DFT results

Q: What does rev-vdW-DF2 give for a freestanding sheet of SnGe3SSe3 [R3m] (1 monolayer) (remark: doubtful)?
A: The workfunction is 5.3 eV.

Q: What does DFT-LDA give for a (001)-oriented surface of yttrium boride YB12 [Fm-3m] (film thickness 7.5 Å)?
A: The workfunction is 5.4 eV.
Measurements on YB12 (Fm-3m) find a work function of 4.59 eV (298 K).

Task: estimate the DFT-LDA result for the (001) surface of B20 MnSi [P213] (6.7 Å film).
Answer: workfunction 4.4 eV

Q: What does DFT (PBE) give for a (110)-oriented β-AlNi surface (film thickness 12.3 Å)?
A: The workfunction is 4.8 eV.
Experiment gives the (110) surface of AlNi (Pm-3m) a work function of 4.8 eV (single crystal, (110) face).

Q: What does DFT (PBE) give for a (100)-oriented surface of indium gallium aluminum antimonide InGaAlSb3 [Imm2] (film thickness 6.7 Å) (remark: doubtful)?
A: The workfunction is 4.6 eV.

Q: What does DFT-LDA give for a freestanding sheet of PtSnNbSe5S (remark: doubtful)?
A: The workfunction is 4.8 eV.

Task: estimate the r2SCAN meta-GGA result for a (010)-oriented 1T''-NbTe2 surface (film thickness 3.6 Å).
Answer: workfunction 5.1 eV

Q: What does DFT (PBE) give for a (11-20)-oriented surface of Ag-Cu-Zn compound AgCuZn3 [P3m1] (film thickness 6.4 Å)?
A: The workfunction is 4.2 eV.